HSE06 run on cadmium beryllium oxide Cd2Be3O5 (space group I-4m2) (remark: doubtful) finished: harmonic average of the effective mass of holes over crystal directions = 0.925 m_0
TASK run on AgRaSH (space group P4/nmm) finished: harmonic average of the effective mass of holes over crystal directions = 1.071 m_0
MS2 run on MgCd3S3Se (space group P4/mmm) (remark: doubtful: it includes the strain energy of another functional's geometry) finished: enthalpy of formation = -0.8 eV/atom
rVV10 run on C2N4O4S3 (space group C2/c) finished: calculated band gap = 1.5 eV
LDA run on PtCu15 (space group P-6m2) finished: calculated band gap = 0.0 eV
r2SCAN run on PdBaPO6 (space group P312) finished: a = 4.933 Å, lattice parameter c = 5.773 Å, density ρ = 5.060 g/cm³, mean distance to the closest neighbouring atom = 1.840 Å
HSE06 run on Al2PSb (space group I-42d), -2.4% strain along the [100] axis, no transverse cell relaxation finished: electron effective mass m* = 0.33 m_0
HSE06 run on zinc oxide ZnO (space group P3m1), +2.4% strain along the [11-20] axis, no transverse cell relaxation finished: calculated min. direct gap = 2.345 eV, median of the energy distribution of optical transitions = 9.845 eV [experiment: unstrained ZnO (wurtzite, P63mc): band gap 3.2 eV]
SCAN+rVV10 run on C18H10Cl2N2O4 (space group P21/c), P = 3 GPa finished: average volume per atom = 9 Å³ per atom [experiment: C18H10Cl2N2O4 (P21/c) at ambient pressure: volume 10.73 Å³/atom (305 K, diffraction)]
PBEsol run on hafnium zirconium oxide Hf3ZrO8 (space group I-42m) (remark: doubtful: two programs disagree under PBEsol) finished: ε(0) = 70
MACE-MPA-0 (machine-learned potential) run on lanthanum hafnium niobium oxide LaHfNbO6 (space group P312) finished: average volume per atom = 15 Å³ per atom
PBEsol run on YNaRbCsCl6 (space group F-43m), (001) in-plane biaxial strain of -0.8% finished: density ρ = 3.059 g/cm³, mean distance to the closest neighbouring atom = 2.827 Å, smallest first-neighbour distance of rubidium = 3.721 Å, longest Rb bond length in the first coordination shell = 3.743 Å, strain perpendicular to the (001) plane = 0.342 %
SCAN+rVV10 run on lanthanum cobalt boride LaCo12B6 (space group R-3m) finished: net spin moment = 0.5 Bohr magnetons per atom [experiment: saturation moment per atom 0.285 μB (5 K, at 5 T)]
HLE16 run on NbTaLa2N4O2 (space group Pm), keeping the Y2TaNbN4O2 lattice (remark: doubtful) finished: harmonic average of the effective mass of holes over crystal directions = 1.958 m_0
mTASK run on Nb5Ir7 (space group Pmm2), at 8 GPa finished: calculated band gap = 0.0 eV
LDA run on PbCd3SeTe3 (space group P3m1) finished: harmonic average of the effective mass of holes over crystal directions = 0.333 m_0